Simulation summary

[PBEsol] Al2CuPd (space group P-3m1, No. 164): enthalpy of formation = -0.32 eV per atom
[rev-vdW-DF2] CuTe (space group Fm-3m, No. 225): enthalpy of formation = 0.01 eV per atom [experimental value: CuTe (Pmmn): formation enthalpy = -23.5 kJ/mol, or -0.122 eV per atom (give or take 0.016, at 298 K, from the electromotive force of cells)]
[r2SCAN] MoTi3Nb2N6 (space group P4/mmm): enthalpy of formation = -1.39 eV per atom
[PBEsol] Al5NiPt4 (space group P3m1, No. 156) (remark: doubtful: it includes the strain energy of another functional's geometry): enthalpy of formation = -0.64 eV per atom
[PET-OMat-S (machine-learned potential)] AgTlSe2 (space group R3m): enthalpy of formation = -0.17 eV per atom
[r2SCAN+rVV10] LuTaO4 (space group I41/amd) (remark: doubtful: it includes the strain energy of another functional's geometry): enthalpy of formation = -3.50 eV per atom
[PBEsol] rock-salt AgBr (space group Fm-3m): enthalpy of formation = -0.38 eV per atom [experimental value: formation enthalpy = -100 kJ/mol (298 K)]
[PBE+D3(BJ)] Br6ScV (space group P-31m, No. 162): enthalpy of formation = -1.48 eV per atom
[PBEsol] ordered SrZr0.5Hf0.5O3 (space group P4/mmm, No. 123) (remark: doubtful: it includes the strain energy of another functional's geometry): enthalpy of formation = -3.41 eV per atom
[LDA] WPtS2Se2 (space group C2/m) (remark: doubtful: it includes the strain energy of another functional's geometry): enthalpy of formation = -0.28 eV per atom
[PBE] K2AgVSe4 (space group Fddd): enthalpy of formation = -0.93 eV per atom
[PBE] PbSi11 (space group P3m1): enthalpy of formation = 0.14 eV per atom